Computed values

Task: estimate the r²SCAN result for MnCu2Nb2O8 (space group C2/c).
Answer: maximum local spin moment 4.490 μB

Q: What does r²SCAN give for CaAgVF6 (space group P-31c, trigonal)?
A: The maximum local spin moment is 1.850 μB.

Q: What does r²SCAN give for Rb5Fe2MnO6 (space group I-42d, tetragonal)?
A: The maximum local spin moment is 4.170 μB.

Task: estimate the rSCAN result for NaInFe4O8 (space group F-43m, cubic) (remark: not the ground state; doubtful).
Answer: maximum local spin moment 4.136 μB

Q: What does r²SCAN give for CrNbCN (space group R3m)?
A: The maximum local spin moment is 2.434 μB.

Q: What does PBE+U give for TiVO4 (space group Pmn2_1, orthorhombic) (+0.5% (001) biaxial strain)?
A: The maximum local spin moment is 1.039 μB.

Q: What does r²SCAN give for AgMnP2O7 (space group P2_1, monoclinic)?
A: The maximum local spin moment is 3.820 μB.

Task: estimate the PBE+U result for RbKFe2F6 (space group P4/mmm, tetragonal).
Answer: maximum local spin moment 3.770 μB

Task: estimate the GGA-PBEsol result for CdFe2O4 (space group I41/amd) (+1% biaxial strain in the (001) plane).
Answer: maximum local spin moment 3.688 μB, strain energy per atom 0.703 meV/atom and average in-plane stress (tensile positive) 1.126 GPa

Task: estimate the GGA-PBEsol result for MnS (space group Cmc2_1, orthorhombic) (+1% [001] uniaxial strain, lateral dimensions fixed).
Answer: maximum local spin moment 3.897 μB, strain energy per atom 0.507 meV/atom and applied uniaxial stress (σ > 0 for tension) 1.012 GPa
Experiment gives unstrained MnS (α, Fm-3m) an ordered moment of 5 μB (for Mn, low temperature, neutron diffraction).

Q: What does LDA give for Sc2BiFeO6 (space group R3, rhombohedral) (+1.5% (11-20) biaxial strain)?
A: The maximum local spin moment is 4.067 μB.

Task: estimate the r²SCAN result for Mn2Zn2OF6 (space group Fd-3m).
Answer: maximum local spin moment 4.580 μB

Task: estimate the PBE+U result for Rb2Sb2Fe2O7 (space group P-3m1, trigonal).
Answer: maximum local spin moment 4.180 μB

Task: estimate the r²SCAN result for Rb2Pd3MnO6 (space group R-3m, rhombohedral).
Answer: maximum local spin moment 2.960 μB

Task: estimate the GGA-PBE result for LiFePO4 (space group R-3, rhombohedral) (+3% (0001) biaxial strain) (remark: not the ground state).
Answer: maximum local spin moment 3.344 μB, strain energy per atom 11.16 meV/atom and average in-plane stress (tensile positive) 5.083 GPa
Measurements on unstrained LiFePO4 (olivine, Pnma) find an ordered moment of 3.93 μB (single crystal, for Fe, 10 K, single-crystal neutron diffraction).

Q: What does GGA-PBEsol give for ReNi2Si (space group Fm-3m, cubic) (remark: doubtful)?
A: The maximum local spin moment is 0.203 μB.